At the DFT-r2SCAN level, MgO in Fm-3m shows a static dielectric constant ε0 of 9.8. In experiments on it, the static permittivity is 9.65 (298 K, dielectric measurement).
At the r²SCAN+rVV10 level, AlSb in F-43m shows a static dielectric constant ε0 of 11.4. Experimentally, it has a static permittivity of 11 (zincblende).
At the HSE06+D3 level, wurtzite ZnS in P63mc shows a static dielectric constant ε0 of 7.8. Measurements on ZnS (sphalerite, F-43m) find a static permittivity of 8.
According to PBE+D3, rock-salt NaCl in Fm-3m has a static dielectric constant ε0 of 5.6. In the lab, it shows a static permittivity of 5.9 (halite, 100 Hz to 10 MHz).
At the revPBE level, chalcopyrite CdGeP2 in I-42d shows a static dielectric constant ε0 of 15.7. Experimentally, CdGeP2 (I-42d) has a static permittivity of 12.02 (chalcopyrite).
According to DFT-HSE06, zincblende zinc(II) selenide has a static dielectric constant ε0 of 9.2. Experiment gives it a static permittivity of 9.1 (cubic, 300 K).
According to HSEsol, diindium tritelluride in Imm2 has a static dielectric constant ε0 of 12.3. In experiments on In2Te3 (F-43m), the static permittivity is 16 (298 K).
At the revPBE+D3 level, strontium germanate in Pm-3m shows a static dielectric constant ε0 of 24.1. Experimentally, it has a static permittivity of 100 (perovskite, approximate, powder compact, capacitance at 100 kHz, decompressed high-pressure phase, far-IR reflectivity and capacitance).